Simulation summary

With PET-OMat-S (machine-learned potential), we obtain for AgCu5Al2 in No. 166 (remark: without LO-TO splitting) a highest-frequency Γ mode without LO–TO splitting of 267 cm-1. Calculations on yttrium monoaluminate (YAlO3) in No. 148 with SevenNet-0 (machine-learned potential) yield a G_VRH of 65.89 GPa, an E_VRH of 174.4 GPa, an elastic stiffness constant C11 of 276.2 GPa, an elastic stiffness constant C12 of 139.8 GPa, an elastic stiffness constant C13 of 97.28 GPa and an elastic stiffness constant C33 of 268.1 GPa. With DFT (LDA), we obtain for rutile germanium(IV) oxide (remark: without LO-TO splitting) a highest-frequency Γ mode without LO–TO splitting of 838 cm-1. When it is measured, the highest zone-centre phonon is 870 cm⁻¹ (rutile, single crystal, B2g, Raman). With PET-OMat-S (machine-learned potential), we obtain for Cu2InAlO4 in C2/m (-1% biaxial strain in the (010) plane) a cell volume per atom of 12.1 Å3/atom. Calculations on FeSi-type RuSi in P213 with HSE06@PBE (remark: doubtful: the step to a band edge, which was taken from another method's bands, may not hold here) yield a calculated bandgap energy of 0.42 eV. Experimentally, RuSi (P213) has a band gap of 0.31 eV (activated resistivity). Calculations on CdBeSSe in No. 156 with PBE+D3(BJ) yield a calculated lowest direct band-gap energy E_dir of 0.983 eV. With PET-OMat-S (machine-learned potential), we obtain for MgCdHgO3 in No. 36 a bulk modulus B_0 of 92 GPa. With DFT (PBEsol), we obtain for WC-type chromium monocarbide in No. 187 an enthalpy of formation of -0.14 eV per atom.